Computed values

## GaAl4AsP4 (space group I-4)
SevenNet-l3i5+D3(BJ) (machine-learned potential) results
elastic constant C44: 54.62 GPa
highest zone-centre vibration of the computed cell: 422.0 cm⁻¹
energy of mixing from GaAl4As5 and GaAl4P5 in the I-4 structure: 0.194 meV/atom
Poisson's ratio (Hill average): 0.310
Vickers hardness (empirical estimate): 5.948 GPa
longitudinal speed of sound in a polycrystal: 6.872 km/s

## Pb2SnSr (space group #123)
GGA-PBEsol results
calculated band gap: 0.00 eV

## Sc3In2Ga3BAl3N12 (space group #143)
PET-OMat-S (machine-learned potential) results
shear modulus (Hill average): 75.44 GPa
Young's modulus (Hill average): 195.4 GPa
highest zone-centre vibration of the computed cell: 753.1 cm⁻¹
energy of mixing from Sc3Ga5BAl3N12 and Sc3In5BAl3N12 in the P31m structure: -12.65 meV/atom
Poisson's ratio (Hill average): 0.295
longitudinal speed of sound in a polycrystal: 7.408 km/s

## SnSSe (space group #8), nanosheet, 2-layer slab
LDA results
remark: doubtful
electron affinity: 5.57 eV

## (100)-oriented D022 Al3Zr surface (space group #139), d_slab = 4.0 Å
GGA-PBE results
work function: 3.93 eV
lab value: Al3Zr (phase not stated): work function = 3.31 eV (1400 K, approximate)

## MnC2O6 (space group #14), nanosheet, 1L nanosheet
LDA+U results
electron affinity: 7.07 eV

## BC8 C
PBE0@PBE results
calculated smallest direct gap: 4.310 eV
lab value: C (Fd-3m): smallest direct gap = 7.06 eV (extrapolated to 0 K, by spectroscopic ellipsometry, on type IIa diamond, or 7.14 eV by another analysis of the spectra)

## Pb2SnS2Se (space group Cm), (010) surface, 4.3 Å film
GGA-PBE results
mean distance to the nearest neighbour: 2.715 Å
distance between the film's outermost nuclei: 2.174 Å
shortest distance between two atoms: 2.641 Å

## AlCrMo (space group #107)
PBE+rVV10L results
density of states within about 0.2 eV of the Fermi level: 0.882 states/eV per atom
mean Fermi velocity: 2.795 10⁵ m/s

## (110)-oriented zincblende CdS surface (space group #216), d_slab = 18.6 Å
HSE06@PBE results
calculated band gap: 2.25 eV
lab value: bulk CdS (sphalerite, F-43m): band gap = 2.42 eV (298 K)

## AgP2BiSe6 (space group #148), nanosheet, 2-layer slab
r2SCAN+rVV10 results
cleavage energy: 0.28 J/m²

## δ-MoN (space group #186), V_Mo^0 defect (site 1 of 2), N-rich limit, 32-atom supercell
GGA-PBEsol results
remark: doubtful
formation energy: 0.22 eV

## (11-20)-oriented PtTe2 surface (space group #164), d_slab = 6.1 Å
LDA results
mean distance to the nearest neighbour: 2.590 Å
distance between the film's outermost nuclei: 3.877 Å
shortest distance between two atoms: 2.564 Å

## (10-10)-oriented ZnMgSe2 surface (space group #186), d_slab = 7.2 Å
PET-MAD-S 1.6 (machine-learned potential) results
surface energy: 0.49 J/m²

## CaCd2Sb2 (space group P-3m1)
GGA-PBEsol results
formation energy: -0.45 eV per atom

## AlGaSb2 (space group #160), Al_Ga^0 defect, 28-atom simulation cell
GGA-PBE results
calculated widest gap near the Fermi level: 0.282 eV
calculated gap between filled and empty levels: 0.282 eV

## (001)-oriented bcc K surface, d_slab = 5.2 Å
LDA results
calculated band gap: 0.00 eV
lab value: bulk K (Im-3m): band gap = 0 eV (a metal, no gap)

## MoZrSe4 (space group #8), nanosheet, 2-layer slab
PBE+D3(BJ) results
mean distance to the nearest neighbour: 2.579 Å
height between the outermost atoms: 9.752 Å
mean spacing of the layers: 6.239 Å

## MgCl2 (space group #51)
rev-vdW-DF2 results
volume: 22.7 Å³ per atom
lab value: MgCl2 (P-3m1): volume = 22.68 Å³/atom (diffraction)

## Ga3InSe2S2 (space group #156), Sb_S defect (next to 3 Ga), x_Sb = 12.5%
PBE+D3(BJ) results
remark: doubtful
lattice constant c: 15.77 Å
change in volume per atom: 1.946 %

## (001)-oriented VHfN2 surface (space group #59), d_slab = 5.1 Å
GGA-PBE results
work function: 3.62 eV

## (110)-oriented ThSi2-type BaGe2 surface, d_slab = 6.7 Å
PW91 results
remark: doubtful: it includes the strain energy of another functional's geometry
surface energy: 0.47 J/m²

## Sb3GaSe4Te2, V_Sb^0 defect (site 2 of 3) in a sheet, 20-atom simulation cell, with respect to the elemental phases
r²SCAN results
formation energy: 1.08 eV

## (100)-oriented NbGaO4 surface (space group #119), d_slab = 3.8 Å
GGA-PBEsol results
electron affinity: 3.97 eV